Simulation summary

When TlInS₂ (I4/mcm, #140) is calculated with PBEsol, the calculated density is 6.427 g cm⁻³, the mean nearest-neighbor separation is 2.698 Å, the a is 7.732 Å, the cell length c is 6.627 Å and the closest interatomic contact involving indium is 2.493 Å.
When AgCuIn₂ (Pmm2, #25) is calculated with PBEsol, the calculated density is 8.929 g cm⁻³, the mean nearest-neighbor separation is 2.801 Å, the a is 3.152 Å, the unit-cell parameter b is 4.292 Å, the cell length c is 5.514 Å and the average distance from the In site to its 12 nearest neighbors is 2.995 Å.
When NaNbO3 (R-3) is measured, a = 5.335, c = 15.611 Å (diffraction). When NaNbO3 (orthorhombic, Pbcm) is measured, the density is 4.55 g/cm³. When ilmenite NaNbO₃ is calculated with PBEsol, the calculated density is 4.253 g cm⁻³, the mean nearest-neighbor separation is 1.986 Å, the a is 5.330 Å, the cell length c is 15.61 Å and the average bond length from Na to its 6 closest atoms is 2.408 Å.
Experimentally, Sc2C (R-3m) has a = 3.337, c = 16.346 Å (295 K, powder X-ray diffraction). When Sc2C (R-3m) is calculated with PBEsol, the calculated density is 3.270 g cm⁻³, the mean nearest-neighbor separation is 2.263 Å, the a is 3.299 Å, the cell length c is 16.48 Å and the average distance from the Sc site to its 3 nearest neighbors is 2.263 Å.
When Nb2CS (P63/mmc) is measured, a = 3.299 Å (293 K, powder XRD). We ran PBEsol on Nb2CS MAX phase (P63/mmc) and found that its calculated density is 7.138 g cm⁻³, its mean nearest-neighbor separation is 2.291 Å, its a is 3.266 Å, its cell length c is 11.58 Å and its average distance from the Nb site to its 3 nearest neighbors is 2.190 Å.
We ran PBEsol on Sc₄Bi₃Sb (Pm3̄m, #221) and found that its calculated density is 7.470 g cm⁻³, its mean nearest-neighbor separation is 2.955 Å, its a is 5.910 Å, its average bond length from Sb to its 6 closest atoms is 2.955 Å and its average bond length from Bi to its 6 closest atoms is 2.955 Å.
We ran PBEsol on Cs₂PbCl₆ (Fm3̄m, #225) (+1.2% biaxial strain in the (001) plane) and found that its calculated density is 3.978 g cm⁻³, its mean nearest-neighbor separation is 2.794 Å, its shortest bond length from Cs to its first coordination sphere is 3.686 Å, its distance from cesium to the furthest atom in its first coordination sphere is 3.728 Å and its relative change in the (001) interplanar spacing is -1.161 %.
Measurements on unstrained SrTe (rock-salt, Fm-3m) find a density of 4.83 g/cm³. We ran PBEsol on rock-salt SrTe (Fm3̄m, #225) (-3% uniaxial strain along [001]) and found that its calculated density is 5.059 g cm⁻³, its mean nearest-neighbor separation is 3.208 Å, its shortest bond length from Sr to its first coordination sphere is 3.208 Å, its distance from strontium to the furthest atom in its first coordination sphere is 3.318 Å and its mean strain normal to the load axis is 0.327 %.
When Pb₂CdSTe₂ (P3̄m1, #164) is calculated with PBEsol, the calculated density is 7.897 g cm⁻³, the mean nearest-neighbor separation is 2.984 Å, the a is 4.337 Å, the cell length c is 10.51 Å and the average distance from the Cd site to its 6 nearest neighbors is 3.001 Å.
When WRuN (R3m, #160) is calculated with PBEsol, the calculated density is 14.47 g cm⁻³, the mean nearest-neighbor separation is 2.136 Å, the a is 2.863 Å, the cell length c is 14.49 Å and the average distance from the Ru site to its 3 nearest neighbors is 2.233 Å.
When KZnSb (P6̄m2, #187) is calculated with PBEsol, the calculated density is 4.058 g cm⁻³, the mean nearest-neighbor separation is 2.964 Å, the a is 4.488 Å, the cell length c is 5.306 Å and the average distance from the Sb site to its 3 nearest neighbors is 2.591 Å.
When IrCuGa₂ (P4/mmm, #123) is calculated with r2SCAN, the calculated density is 12.12 g cm⁻³, the mean nearest-neighbor separation is 2.588 Å, the a is 3.064 Å, the cell length c is 5.771 Å and the average distance from the Ga site to its 8 nearest neighbors is 2.603 Å.
When unstrained Mg2GeO4 (spinel, Fd-3m) is measured, the density is 4.389 g/cm³ (single crystal, 298 K). When Mg₂GeO₄ (Fd3̄m, #227) (+2.25% biaxial strain in the (001) plane) is calculated with PBEsol, the calculated density is 4.254 g cm⁻³, the mean nearest-neighbor separation is 1.871 Å, the shortest bond length from Mg to its first coordination sphere is 2.048 Å, the distance from magnesium to the furthest atom in its first coordination sphere is 2.105 Å and the relative change in the (001) interplanar spacing is -1.841 %.
When LuTl3 (Pm-3m) is measured, a = 4.638 Å (diffraction). When LuTl₃ (Pm3̄m, #221) is calculated with PBEsol, the calculated density is 13.07 g cm⁻³, the mean nearest-neighbor separation is 3.284 Å, the a is 4.644 Å and the average distance from the Lu site to its 12 nearest neighbors is 3.284 Å.
Experiment gives unstrained BaTe (Fm-3m) a density of 5.13 g/cm³ (298 K). When rock-salt BaTe (Fm3̄m, #225) (-0.75% uniaxial strain along [110]) is calculated with PBEsol, the calculated density is 5.259 g cm⁻³, the mean nearest-neighbor separation is 3.469 Å, the shortest bond length from Ba to its first coordination sphere is 3.469 Å, the distance from barium to the furthest atom in its first coordination sphere is 3.476 Å and the mean strain normal to the load axis is 0.239 %.
In the lab, unstrained AlP (zincblende, F-43m) shows a density of 2.401 g/cm³. We ran PBEsol on zinc-blende AlP (+1.6% uniaxial strain along [001]) and found that its calculated density is 2.343 g cm⁻³, its mean nearest-neighbor separation is 2.372 Å, its shortest bond length from Al to its first coordination sphere is 2.372 Å, its distance from aluminum to the furthest atom in its first coordination sphere is 2.372 Å and its mean strain normal to the load axis is -0.532 %.
When Hf₃SiN₄ (Pm3̄m, #221) is calculated with PBEsol, the calculated density is 11.39 g cm⁻³, the mean nearest-neighbor separation is 2.244 Å, the a is 4.487 Å and the average distance from the Si site to its 6 nearest neighbors is 2.244 Å.
In experiments on Ta0.5Hf0.5C (alloy, rock salt, Fm-3m), the density is 13.6 g/cm³ (X-ray diffraction). We ran PBEsol on HfTaC₂ (P4/nmm, #129) (2 + 2 superlattice) and found that its calculated density is 13.81 g cm⁻³, its mean nearest-neighbor separation is 2.222 Å, its a is 3.195 Å, its cell length c is 9.032 Å, its average bond length from Ta to its 6 closest atoms is 2.244 Å and its average bond length from Hf to its 6 closest atoms is 2.275 Å.
Experimentally, ScN (Fm-3m) has a density of 4.2 g/cm³. We ran PBEsol on h-ScN (P6₃/mmc, #194) and found that its calculated density is 3.729 g cm⁻³, its mean nearest-neighbor separation is 2.131 Å and its average bond length from Sc to its 4 closest atoms is 2.155 Å.
We ran PBEsol on In₃PSb₂ (Imm2, #44) and found that its calculated density is 5.478 g cm⁻³, its mean nearest-neighbor separation is 2.643 Å, its a is 4.458 Å, its unit-cell parameter b is 13.38 Å, its cell length c is 6.290 Å and its average distance from the In site to its 4 nearest neighbors is 2.733 Å.
We ran r2SCAN on MgGeAs₂ (R3̄m, #166) and found that its calculated density is 5.149 g cm⁻³, its mean nearest-neighbor separation is 2.677 Å, its a is 3.733 Å, its cell length c is 19.79 Å and its average distance from the As site to its 6 nearest neighbors is 2.715 Å.
Measurements on unstrained GaAs (cubic, F-43m) find a density of 5.35 g/cm³. We ran PBEsol on zinc-blende GaAs (+1.2% uniaxial strain along [110]) and found that its calculated density is 5.184 g cm⁻³, its mean nearest-neighbor separation is 2.464 Å, its shortest bond length from As to its first coordination sphere is 2.464 Å, its distance from arsenic to the furthest atom in its first coordination sphere is 2.474 Å and its mean strain normal to the load axis is -0.292 %.
In experiments on Ti2AlC (P63/mmc), the density is 4.11 g/cm³ (theoretical density from lattice parameters) and a = 3.056, c = 13.623 Å. When Ti₂AlC MAX phase (P6₃/mmc, #194) is calculated with PBEsol, the calculated density is 4.107 g cm⁻³, the mean nearest-neighbor separation is 2.285 Å, the a is 3.038 Å, the cell length c is 13.63 Å and the average distance from the Ti site to its 3 nearest neighbors is 2.090 Å.
We ran PBEsol on SnSi7 (R3m) and found that its calculated density is 3.028 g cm⁻³, its mean nearest-neighbor separation is 2.374 Å, its a is 3.932 Å, its cell length c is 38.74 Å and its average distance from the Sn site to its 4 nearest neighbors is 2.522 Å.
When CuAl₃ (I4/mmm, #139) is calculated with PBEsol, the calculated density is 4.064 g cm⁻³, the mean nearest-neighbor separation is 2.749 Å, the a is 3.888 Å, the cell length c is 7.810 Å and the average distance from the Cu site to its 12 nearest neighbors is 2.753 Å.
We ran PBEsol on RhIrAl2 (P4/mmm) and found that its calculated density is 10.95 g cm⁻³, its mean nearest-neighbor separation is 2.576 Å, its a is 2.979 Å, its cell length c is 5.965 Å and its average distance from the Ir site to its 8 nearest neighbors is 2.592 Å.
When Ca₃MgS₄ (Pm3̄m, #221) is calculated with PBEsol, the calculated density is 2.657 g cm⁻³, the mean nearest-neighbor separation is 2.772 Å, the a is 5.545 Å, the average bond length from Ca to its 6 closest atoms is 2.772 Å and the average bond length from Mg to its 6 closest atoms is 2.772 Å.
We ran PBEsol on BPSe4 (I-4) and found that its calculated density is 4.449 g cm⁻³, its mean nearest-neighbor separation is 2.085 Å, its a is 5.613 Å, its cell length c is 8.475 Å and its average distance from the Se site to its 2 nearest neighbors is 2.150 Å.
In experiments on CsAu3S2 (P-3m1), a = 6.192 Å (single crystal, single-crystal diffraction). We ran r2SCAN on CsAu₃S₂ (P3̄m1, #164) and found that its calculated density is 7.265 g cm⁻³, its mean nearest-neighbor separation is 2.576 Å, its a is 6.320 Å, its cell length c is 5.206 Å and its average distance from the S site to its 3 nearest neighbors is 2.325 Å.
Measurements on V3Au (Pm-3n) find a = 4.88 Å (A15). When A15 V₃Au (Pm3̄n, #223) is calculated with r2SCAN, the calculated density is 10.25 g cm⁻³, the mean nearest-neighbor separation is 2.491 Å, the a is 4.840 Å and the average distance from the Au site to its 12 nearest neighbors is 2.706 Å.
We ran PBEsol on Mg₃TiB₈ (P6/mmm, #191) and found that its calculated density is 3.145 g cm⁻³, its mean nearest-neighbor separation is 1.989 Å, its a is 6.110 Å, its cell length c is 3.385 Å, its average bond length from Mg to its 12 closest atoms is 2.446 Å and its average bond length from Ti to its 12 closest atoms is 2.441 Å.
In the lab, K3Bi (Fm-3m) shows a = 8.805 Å (BiF3 type, high-temperature phase, above 673 K). In the lab, K3Bi (P63/mmc) shows a density of 2.98 g/cm³. When cubic K₃Bi is calculated with PBEsol, the calculated density is 3.471 g cm⁻³, the mean nearest-neighbor separation is 3.701 Å, the a is 8.547 Å and the average distance from the K site to its 8 nearest neighbors is 3.701 Å.